Computed values

GGA-PBE gives hexagonal RhBaTe (space group P6$_3$/mmc, no. 194) a cell volume per atom of 29.1 A^3/atom.
r2SCAN+rVV10 predicts that monoclinic Sn$_2$Rb$_5$I$_3$ (space group C2, no. 5) has a cell volume per atom of 48.3 A^3/atom.
r²SCAN gives orthorhombic FeSrON (space group I2$_1$2$_1$2$_1$, no. 24) a cell volume per atom of 14.7 A^3/atom.
r2SCAN+rVV10 predicts that triclinic PdTe$_2$I$_6$ (space group P-1, no. 2) has a cell volume per atom of 38.9 A^3/atom.
GGA-PBE predicts that Cs2KNbSn5 (space group Cmcm) has a cell volume per atom of 41.0 A^3/atom.
GGA-PBE gives tetragonal MgNpGe (space group P4/nmm, no. 129) a cell volume per atom of 22.2 A^3/atom.
r2SCAN+rVV10 predicts that monoclinic LaOSe (space group P2$_1$/c, no. 14) has a cell volume per atom of 21.7 A^3/atom.
r²SCAN gives Mn2Sc2O7 (space group Fd-3m) a cell volume per atom of 10.0 A^3/atom.
r²SCAN gives K3LaSb2 (space group P21/m) a cell volume per atom of 39.3 A^3/atom.
r2SCAN+U gives monoclinic CoP$_2$O$_7$ (space group P2$_1$, no. 4) a cell volume per atom of 11.5 A^3/atom.
r2SCAN+D3 gives triclinic zirconium diiodide (space group P-1, no. 2) a cell volume per atom of 32.8 A^3/atom. Experimentally, ZrI2 (P21/m) has a volume of 31.61 Å³/atom (diffraction).
r2SCAN+U predicts that monoclinic MoSnSr$_2$O$_6$ (space group P2$_1$/c, no. 14) has a cell volume per atom of 13.1 A^3/atom.
optB86b-vdW predicts that AuIBr (space group P-1) has a cell volume per atom of 30.5 A^3/atom.
r2SCAN+U+rVV10 gives orthorhombic TiIBr$_2$ (space group Cmcm, no. 63) a cell volume per atom of 30.9 A^3/atom.
GGA-PBE predicts that rhombohedral ErKTe$_2$ (space group R-3m, no. 166) has a cell volume per atom of 35.6 A^3/atom. When it is measured, the volume is 34.06 Å³/atom (diffraction).
r²SCAN predicts that tetragonal SnCdTl$_2$Te$_4$ (space group I-42m, no. 121) has a cell volume per atom of 34.0 A^3/atom. When it is measured, the volume is 32.02 Å³/atom (175 K, diffraction).
r2SCAN+U gives triclinic In$_2$Ni$_7$Si$_8$O$_{26}$ (space group P-1, no. 2) a cell volume per atom of 10.2 A^3/atom.
r2SCAN+rVV10 predicts that PbHfO3 (space group R3m) has a cell volume per atom of 14.2 A^3/atom. In the lab, PbHfO3 (Pbam) shows a volume of 14.12 Å³/atom (diffraction).
r2SCAN+rVV10 gives Li3GdH6 (space group R-3) a cell volume per atom of 10.8 A^3/atom.
r²SCAN gives rhombohedral CrBeN$_2$ (space group R3m, no. 160) a cell volume per atom of 7.6 A^3/atom.
GGA-PBE predicts that double perovskite MoNaCs$_2$Cl$_6$ has a cell volume per atom of 29.7 A^3/atom.
r²SCAN gives GdPd6Ag (space group P4/mmm) a cell volume per atom of 16.5 A^3/atom.
GGA-PBE gives tetragonal Ir$_2$USi$_2$ (space group P4/nmm, no. 129) a cell volume per atom of 16.7 A^3/atom. As measured, it has a volume of 16.25 Å³/atom (diffraction).
r²SCAN predicts that NaZnSb (space group P63mc) has a cell volume per atom of 22.5 A^3/atom. In experiments on NaZnSb (P4/nmm), the volume is 24.61 Å³/atom (diffraction).